Computed values

| crystal | space group | case | functional | calculated direct gap E_g,dir [eV] | observed |
|---|---|---|---|---|---|
| wurtzite ZnS | P6₃mc | - | PBEsol+D3(BJ) | 1.956 | band gap 3.91 eV (2H, 2 K, gap at Gamma) |
| PbSe | Cmcm | sheet, 1 layer thick | GLLB-SC | 2.348 | bulk PbSe (rocksalt, Fm-3m): smallest direct gap 0.29 eV (300 K) |
| Sb2Cl3I3 | P31m | - | PBE0@PBE | 3.612 | - |
| ZrO₂ | P4₂/nmc | (100) surface plane, 3.6 Å thick layer | HSEsol | 5.205 | ZrO2 (tetragonal, P42/nmc): smallest direct gap 5.87 eV (film, nanostructure, 5 nm layers in Al2O3 nanolaminate, Al2O3 absorption subtracted, optical transmission and reflection) |
| AgCuAl₂O₄ | P-6m2 | (11-20) surface plane, 5.8 Å thick layer | PBE+D4 | 1.121 | - |
| GeO₂ | P4₃2₁2 | (100) surface plane, 7.5 Å thick layer | HSE06 hybrid DFT | 4.472 | bulk GeO2 (rutile, P42/mnm): band gap 4.68 eV |
| fluorite CdF₂ | Fm-3m | - | WC | 3.545 | smallest direct gap 8.7 eV |
| β-SiC | - | (110) surface plane, slab thickness 14.0 Å, H-passivated | HSE06@PBE | 2.681 | bulk SiC (cubic, F-43m): smallest direct gap 6.0 eV (300 K) |
| ZnGa₂S₄ | - | (101) film, about 9 Å thick, orientation given in the ordered crystal's axes, with tellurium in place of the outermost sulfur | SCAN | 1.845 | - |
| ordered AlAs₀.₅Sb₀.₅ | P3m1 | - | HSE06@PBE | 0.928 | - |
| tetragonal scheelite BiVO₄ | I4₁/a | (001) surface plane, 8.8 Å thick layer | DFT (PBE) | 1.959 | - |
| ZrGeTe₄ | Cmc2₁ | sheet, 1 layer thick | HSE06 hybrid DFT | 1.339 | - |
| ordered Mg₀.₅Cd₀.₂₅Zn₀.₂₅O | P4mm | (110) surface plane, 6.6 Å thick layer | HSE06@PBE | 3.223 | - |
| ordered In₀.₈Ga₀.₂P₀.₂As₀.₈ | R3m | (11-20) surface plane, 8.4 Å thick layer | DFT (PBEsol) | 1.000 | - |
| YSc3InN5 | I4mm | (110) surface, 4.6 Å film | HSE06+D3(BJ) | 1.856 | - |
| BP | P6₃/mmc | sheet, 1 layer thick | HSE06 hybrid DFT | 1.363 | BP (F-43m): smallest direct gap 4.25 eV (film, photo- and electroreflectance) |
| TiWO₅ | Pmn2₁ | (100) surface plane, 9.4 Å thick layer | DFT (PBEsol) | 1.353 | - |
| KNa2SbS4 | I-42m | (001) surface, 3.9 Å film | DFT (PBEsol) | 2.486 | - |
| AlSb | - | (11-20) film, t ≈ 11 Å, outermost Sb atoms replaced with As | HSE06 hybrid DFT | 1.971 | - |
| 3R-MoTe₂ | R3m | sheet, 1 layer thick | r2SCAN meta-GGA | 1.186 | bulk MoTe2 (P63/mmc): smallest direct gap 1.03 eV (room-temperature photoluminescence) |
| ordered Si₀.₅Ge₀.₂₅Sn₀.₂₅ | R3m | (11-20) surface plane, slab thickness 6.2 Å, H-passivated | HSE06 hybrid DFT | 2.112 | - |
| wurtzite GaP | P6₃mc | - | HSE06@PBE | 2.160 | GaP (P63mc): band gap 2.19 eV (nanostructure, film, 10 K, photoluminescence excitation) |
| Mg₃SSeTe | P3m1 | (11-20) surface plane, 6.4 Å thick layer | r2SCAN meta-GGA | 2.909 | - |
| ordered CdS₀.₅Se₀.₅ | P3m1 | (11-20) surface plane, 4.2 Å thick layer | MS2 | 2.542 | - |